Calculations on WC-type vanadium(III) nitride with PET-OMAD-S (machine-learned potential) yield a mean atomic volume of 8.3 Å³/atom. Experiment gives VN (Fm-3m) a volume of 8.82 Å³/atom (293 K, diffraction).